## In5Al3P7As [Cm, no. 8], (001) in-plane biaxial strain of +3%, no out-of-plane cell relaxation
GGA-PBEsol results
mean NN distance: 2.502 Å
minimum first-shell coordination distance d_min of In: 2.577 Å
longest In–X distance (X = first-shell neighbor): 2.648 Å

## Ni4AgCuSn2 [R-3m, no. 166], biaxially strained by +0.75% in the (10-10) plane
GGA-PBE results
lattice constant a: 4.281 Å
c: 21.36 Å
density: 9.380 g/cm3
mean NN distance: 2.584 Å
minimum first-shell coordination distance d_min of Sn: 2.590 Å
longest Sn–X distance (X = first-shell neighbor): 3.080 Å

## ordered Ge0.25Si0.75O2 [Immm, no. 71]
r²SCAN results
theoretical band gap: 4.2 eV

## cubic ScF3
GGA-PBE results
lattice constant a: 4.059 Å
density: 2.532 g/cm3
mean NN distance: 2.029 Å
observed: a = 4.013 Å (300 K, diffraction), density = 2.5 g/cm³